{"compound": "ferroelectric orthorhombic ZrO2(100) surface", "system": "10.5 Å film", "method": "DFT-PBEsol", "VBM depth below vacuum [eV]": 7.34}
{"compound": "Mg1 Te1(10-10) surface", "space_group": "P6422", "system": "6.5 Å film", "method": "DFT-PBE", "VBM depth below vacuum [eV]": 5.33}
{"compound": "HfSSe", "space_group": "R3m", "system": "sheet, 4 layers", "method": "PBE0@PBE", "remark": "doubtful", "VBM depth below vacuum [eV]": 7.14}
{"compound": "NaCl-type MgSe(001) surface", "system": "16.3 Å film", "method": "DFT-r2SCAN", "VBM depth below vacuum [eV]": 5.53}
{"compound": "orthorhombic GeS", "space_group": "Pnma", "system": "sheet, 2 layers", "observed": "GeS (orthorhombic layered, Pnma): ionisation energy = 5.74 eV (XPS)", "method": "rVV10", "VBM depth below vacuum [eV]": 5.12}
{"compound": "Cd1 O3 Zn2(100) surface", "space_group": "Cmc21", "system": "5.1 Å film", "method": "r2SCAN+D4", "VBM depth below vacuum [eV]": 6.61}
{"compound": "InGaN2", "system": "(11-20) film, about 8 Å thick (on the ordered crystal's own axes), with Y for the outermost In", "method": "DFT-PBEsol", "VBM depth below vacuum [eV]": 3.48}
{"compound": "O4 Pb1 Sn3", "space_group": "Amm2", "system": "isolated sheet, 1 layer", "method": "HSE06@PBE", "remark": "doubtful", "VBM depth below vacuum [eV]": 5.28}
{"compound": "ZrTiO4", "space_group": "Pmma", "system": "(100) surface, 7.8 Å film", "method": "DFT-PBE", "VBM depth below vacuum [eV]": 6.51}
{"compound": "MgO", "space_group": "F-43m", "system": "(110) surface, 8.0 Å film", "observed": "MgO (Fm-3m): ionisation energy = 9.1 eV (UPS)", "method": "r2SCAN+rVV10", "VBM depth below vacuum [eV]": 5.72}
{"compound": "Mo1 S3 Se3 W2", "space_group": "Cm", "system": "isolated sheet, 1 layer", "method": "DFT (LDA)", "remark": "doubtful", "VBM depth below vacuum [eV]": 5.63}
{"compound": "H-LaBO3(010) surface", "system": "10.3 Å film", "method": "HSE06+D3(BJ)", "VBM depth below vacuum [eV]": 7.50}
{"compound": "4H-SnS2", "space_group": "P63mc", "system": "isolated sheet, 2 layers", "observed": "SnS2 (P-3m1): ionisation energy = 6.54 eV", "method": "r2SCAN+rVV10", "VBM depth below vacuum [eV]": 7.03}
{"compound": "Cs1 Lu1 S2(11-20) surface", "space_group": "P63/mmc", "system": "9.9 Å film", "method": "DFT-PBEsol", "VBM depth below vacuum [eV]": 3.96}
{"compound": "beta-MgCl2", "space_group": "P-3m1", "system": "isolated sheet, 4 layers", "method": "DFT (LDA)", "VBM depth below vacuum [eV]": 8.37}
{"compound": "Ga2 N5 Sc3(100) surface", "space_group": "C2/m", "system": "9.0 Å film", "method": "PW91", "VBM depth below vacuum [eV]": 4.07}
{"compound": "As1 Bi1 Ga1 In1(11-20) surface", "space_group": "R3m", "system": "6.6 Å film", "method": "r2SCAN+D4", "VBM depth below vacuum [eV]": 4.67}
{"compound": "scheelite-type ZrSiO4(001) surface", "system": "10.6 Å film", "method": "RPBE", "VBM depth below vacuum [eV]": 7.25}
{"compound": "cubic InN(110) surface", "system": "3.6 Å film", "method": "revTPSS", "VBM depth below vacuum [eV]": 5.43}
{"compound": "Al1 Ga1 N2(11-20) surface", "space_group": "P3m1", "system": "4.8 Å film", "method": "DFT-PBE", "VBM depth below vacuum [eV]": 5.43}
{"compound": "Al1 As1", "system": "film with its surfaces parallel to the (110) planes, about 14 Å thick, with N for the outermost As", "method": "DFT-HSE06", "VBM depth below vacuum [eV]": 5.05}
{"compound": "As1 Br1 W1", "system": "isolated sheet, under +2% of biaxial strain in its plane", "method": "DFT-PBEsol", "remark": "doubtful", "VBM depth below vacuum [eV]": 5.91}
{"compound": "Ge1 O4 Sn1(001) surface", "space_group": "P-421m", "system": "6.1 Å film", "method": "DFT-PBEsol", "VBM depth below vacuum [eV]": 7.89}
{"compound": "Mo4 Se7 Te1", "system": "isolated sheet", "method": "DFT-PBE", "remark": "doubtful", "VBM depth below vacuum [eV]": 5.36}
{"compound": "2H-AuAlO2(10-10) surface", "space_group": "P63/mmc", "system": "5.1 Å film", "method": "HSE06@PBE", "VBM depth below vacuum [eV]": 5.28}
{"compound": "Mg1 Se2 Zn1(11-20) surface", "space_group": "P3m1", "system": "8.2 Å film", "method": "DFT (LDA)", "VBM depth below vacuum [eV]": 6.30}
{"compound": "Cd5 S4 Se1(11-20) surface", "space_group": "R3m", "system": "4.2 Å film", "method": "HSE06@PBE", "VBM depth below vacuum [eV]": 6.59}
{"compound": "O4 Si1 Sn1(010) surface", "space_group": "Cmmm", "system": "6.4 Å film", "method": "HSE06@PBE", "VBM depth below vacuum [eV]": 8.85}
{"compound": "In1 S1", "space_group": "P63/mmc", "system": "isolated sheet, 1 layer", "method": "PBE+D3(BJ)", "VBM depth below vacuum [eV]": 6.42}
{"compound": "B1 N1", "system": "neutral N-on-B antisite in a sheet, 32-atom cell", "method": "DFT-HSE06", "remark": "doubtful", "VBM depth below vacuum [eV]": 5.30}
{"compound": "Se2 Si1(110) surface", "space_group": "I-42d", "system": "8.0 Å film", "method": "DFT-PBE", "VBM depth below vacuum [eV]": 6.16}
{"compound": "Au1 La1 O2(11-20) surface", "space_group": "R-3m", "system": "5.8 Å film", "method": "DFT-PBE", "VBM depth below vacuum [eV]": 3.89}